First-principles data

According to r2SCAN meta-GGA, Ba2HgO3 (space group Immm, No. 71) has a theoretical energy gap of 0.5 eV.
As measured, InAs (wurtzite, P63mc) has a band gap of 0.44 eV (nanostructure, 300 K, polarized photocurrent spectroscopy). According to HSE06 hybrid DFT, wurtzite indium monoarsenide (space group P63mc, No. 186) has a theoretical energy gap of 0.4 eV.
According to an estimate of Ce³⁺'s light (r2SCAN+U ΔSCF and a learned potential's force constants, scaled to measurement), Ba2LuScH2O4 (space group P3121, No. 152) has an estimated E_em (Ce³⁺, 5d→4f) of 1.64 eV.
According to r2SCAN meta-GGA, CaLaLuO2F4 (space group P3m1, No. 156) has a formation energy of -4.1 eV/atom.
At the r2SCAN meta-GGA level, Fe2ReSi (space group I4/mmm, No. 139) shows a largest atomic magnetic moment of 2.12 μ_B, a net magnetization of 0.00 T, an abs((N_↑ − N_↓)/(N_↑ + N_↓)) at E_F of 0.00 % and an energy by which FM order is favored over the best competing order of -70.5 meV per magnetic atom.
At the r2SCAN meta-GGA level, CsSc3O5 (space group P-6m2) shows a net magnetic moment μ of 0.0 μB/atom.
According to r2SCAN meta-GGA, Gd2LuTiO5N (space group Cmc21, No. 36) (remark: the magnetic order is undecided) has a net magnetic moment μ of 0.0 μB/atom.
According to r2SCAN meta-GGA, a (101)-oriented V6Mo5Ru surface (space group Immm, No. 71) has a work function Φ of 4.1 eV.
At the r2SCAN meta-GGA level, a (0001)-oriented Ba2PbB6O12 surface (space group R-3, No. 148) shows a χ (semilocal DFT) of 0.51 eV and an IE (semilocal DFT) of 5.05 eV.
At the HSE06 hybrid DFT level, W3TeS5 (space group Pnma, No. 62) shows a theoretical lowest direct bandgap of 1.59 eV and a theoretical band gap with SOC of 1.53 eV.
According to r2SCAN+U, MgMnMo2O8 (space group C2/m, No. 12) has a calculated density of 4.06 g cm⁻³ and an energy relative to competing phases of 14 meV per atom.
At the r2SCAN meta-GGA level, AlTi3Sn7SbO16 (space group C2/m, No. 12) shows a net magnetic moment μ of 0.0 μB/atom.
According to r2SCAN meta-GGA, Mn2AlSi2 (space group C2/m) has a calculated density of 4.45 g cm⁻³, an energy relative to competing phases of 161 meV per atom, a cohesive energy of 4.04 eV/atom and a Fermi-level density of states of 0.32 per eV per atom.
According to r2SCANh, Ba7Al2Se9 (space group P312, No. 149) has a theoretical energy gap of 2.3 eV.
At the r2SCAN meta-GGA level, Sr2Hf3O8 (space group C2/m, No. 12) shows a net magnetic moment μ of 0.0 μB/atom.
At the the study of adsorption in HSE06 (starting from r2SCAN's structures) level, a (010)-oriented Ni2SiP surface (space group Pbca, No. 61) shows a HSE06 adsorption energy of Cl of -0.50 eV, an energy of adsorption of OH from the Heyd–Scuseria–Ernzerhof (HSE06) functional of -0.49 eV and a HSE06 adsorption energy difference E_ads(Cl) − E_ads(OH) of -0.01 eV.
At the r2SCAN meta-GGA level, BaNi2P4 (space group Cccm, No. 66) shows a bulk elastic modulus of 104 GPa.
At the derived from HSE06, and from the study of self-trapping (r2SCAN, with the carrier's self-interaction removed), with any spin-orbit correction level, Nb4O9(O2) (space group P1) shows a theoretical separation of the self-trapped hole level from the CBM (any SOC correction included in the gap) of 1.53 eV.
At the r2SCAN meta-GGA level, the (113) surface of Pt4Cu2ZnAl (space group P4/mmm) shows a work function Φ of 5.0 eV.
According to r2SCAN meta-GGA, Hf2Zr2C3Bi2 (space group P-3m1, No. 164) has a mean atomic volume of 18 Å³ per atom.
According to the study of adsorption in BEEF-vdW (on RPBE's structures), the (0001) surface of Ta3Pt3WSe6S8 (space group P-3) has a BEEF-vdW ensemble spread of the C* binding energy of 0.26 eV, a BEEF-vdW uncertainty in the adsorption energy of CH3 of 0.13 eV and a BEEF-vdW error estimate for the adsorption energy of C relative to that of CH3 of 0.30 eV.
According to the study of doping limits (r2SCAN, against HSE06's band edges), HfZr2N4 (space group Cmcm, No. 63) has an n-type dopability limit below the conduction-band minimum (CBM) of -1.32 eV, a VBM-referenced Fermi energy at the hole-doping limit of 0.50 eV and a minimum of the electron and hole doping limits of -1.32 eV.
At the r2SCAN meta-GGA level, PbMgO3 (space group R3c, No. 161) shows a calculated density of 7.70 g cm⁻³, an energy relative to competing phases of -11 meV per atom and a cohesive energy of 4.40 eV/atom.
At the DFT (PBEsol) level, LaSc18Hf5N24 (space group I4/mmm) shows a net magnetic moment μ of 0.0 μB/atom.